## YGa₄N₅ in R3̄m
PET-MAD-S 1.6 (machine-learned potential) results
cell volume per atom: 10 A^3/atom

## Hf₂Si₃C₅ in P3m1, +1% biaxial strain in the (11-20) plane
PET-OMAD-S+D3(BJ) (machine-learned potential) results
strain energy per atom: 3.150 meV per atom
direction-averaged in-plane stress σ_ip (positive for tension): 4.023 GPa

## Y₄Sb₂S₃ in P4̄3m
LDA results
E_f: -1.1 eV/atom

## Au2ZnSiS4 in I-42m, at 6 GPa
HSE06@PBE results
calculated lowest direct band-gap energy E_dir: 1.532 eV

## FeB-type YPt in Pnma, +2.4% uniaxial strain along [001]
PBEsol results
electronic density of states near the Fermi level (within about 0.2 eV): 0.605 states/eV per atom
strain energy per atom: 3.554 meV per atom
uniaxial stress (tension positive): 2.247 GPa

## WVS₂Te₂ in P3m1, +3% biaxial strain in the (0001) plane
r2SCAN+rVV10 results
remark: doubtful: it includes the strain energy of another functional's geometry
strain energy per atom: 1.748 meV per atom

## NaInFe₄O₈ in F4̄3m
PBEsol results
remark: not the ground state; doubtful
net magnetic moment μ: 1.2 μB/atom

## Mn2Rh3Au3 in P-4m2
MACE-MPA-0 (machine-learned potential) results
elastic modulus C44: 76.31 GPa

## delta-WN, +1% biaxial strain in the (0001) plane
WC results
cell volume per atom: 10 A^3/atom
measured: unstrained WN (P-6m2): volume = 10.23 Å³/atom (diffraction)

## TaPtS₄, two-dimensional structure
PBE results
unit-cell parameter a: 3.535 Å
unit-cell edge length b: 6.051 Å
average nearest-neighbor distance: 2.438 Å
thickness d from the bottommost to the topmost atom: 2.827 Å
minimum first-shell distance around S: 2.433 Å
longest S–neighbour distance in the first coordination sphere: 2.492 Å

## InGaSeTe in R3m
PET-OMAD-S+D3(BJ) (machine-learned potential) results
min. optical phonon freq. at Γ (imag. as negative): 45.08 cm-1

## Sn₂Ge₂SeS in P4mm
LDA results
remark: doubtful
electronic density of states near the Fermi level (within about 0.2 eV): 0.307 states/eV per atom

## TaNbV₂N₄ in Pmm2, +3% biaxial strain in the (001) plane
PBEsol results
electronic density of states near the Fermi level (within about 0.2 eV): 0.102 states/eV per atom
strain energy per atom: 39.81 meV per atom
direction-averaged in-plane stress σ_ip (positive for tension): 21.40 GPa

## Hf₄WSi₅ in R3̄m
PBEsol results
E_f: -0.4 eV/atom

## SrPbTi₂O₆ in P4/mmm, at 3 GPa
PBE results
remark: doubtful
hole eff. mass (directional harmonic avg.): 1.442 m₀

## CuGaW₂O₈ in P2, -2% uniaxial strain along [100]
PBE results
remark: doubtful: the differences between the cells may be largely numerical noise or rounding
conduction-band effective mass: 1.57 m₀

## Ga2AlNP2 in Imm2
PBE results
remark: without LO-TO splitting
ω_max(Γ): 497 cm-1

## wurtzite InAs in P6₃mc
GFN1-xTB (tight binding) results
Voigt–Reuss–Hill shear modulus: 14.65 GPa
Hill-averaged Young's modulus: 40.26 GPa
elastic modulus C11: 73.63 GPa
elastic modulus C12: 44.37 GPa
elastic modulus C13: 37.96 GPa
elastic modulus C33: 90.76 GPa
measured: InAs (F-43m): shear modulus = 28 GPa, Young's modulus = 74 GPa

## Hf2CN in C2/m, on the lattice of Nb2CN
r2SCAN results
electronic density of states near the Fermi level (within about 0.2 eV): 0.197 states/eV per atom

## Sc3AlN4 in I4/mmm
PBE0 results
calculated lowest direct band-gap energy E_dir: 2.066 eV

## HfZrTi₂O₈ in Cmm2, +1% uniaxial strain along [100], other dimensions held
AM05 results
remark: doubtful: the result may have an error that comes from the set-up or the analysis
conduction-band effective mass: 1.80 m₀

## CoAg₃ in Pmm2, +3% uniaxial strain along [100], other dimensions held
PBEsol results
remark: doubtful
mean Fermi speed: 2.426 10⁵ m/s

## Sb₂S₃ in R3̄m, +1.2% biaxial strain in the (0001) plane
r2SCAN+D3(BJ) results
cell volume per atom: 24 A^3/atom
measured: unstrained Sb2S3 (Pnma): volume = 24.36 Å³/atom (diffraction)

## PbSi₂Ge₃ in P3m1
PBE results
ρ_calc: 5.253 g/cc
average nearest-neighbor distance: 2.477 Å
unit-cell parameter a: 4.120 Å
lattice parameter c: 10.35 Å
⟨d_NN⟩ (Pb site, 4-fold coordination): 2.697 Å

## InAl₅P₆ in P31m
PBE results
bulk elastic modulus: 79 GPa

## InSbSeTe₂, two-dimensional structure
HSE06 results
remark: doubtful
valence band maximum below the vacuum level: 4.8 eV

## Mg₄CdHgO₆ in P2/m
PET-OMat-S (machine-learned potential) results
remark: without LO-TO splitting
ω_max(Γ): 542 cm-1

## CsCl-type MnZn
SevenNet-l3i5 (machine-learned potential) results
E_f: 0.0 eV/atom

## ordered MgTe₀.₂₅Se₀.₇₅ in P4̄3m
HSE06 results
calculated band gap: 3.0 eV

## Pd3NiGe2Si2 in Pm, +1% biaxial strain in the (001) plane
PBE results
electronic density of states near the Fermi level (within about 0.2 eV): 0.256 states/eV per atom
strain energy per atom: 1.797 meV per atom
direction-averaged in-plane stress σ_ip (positive for tension): 1.831 GPa

## Mg₄AsBr₅ in P6̄2m
PBEsol results
E_f: -1.3 eV/atom

## KAlHf₂S₅O in Amm2
SevenNet-l3i5 (machine-learned potential) results
remark: without LO-TO splitting
ω_max(Γ): 604 cm-1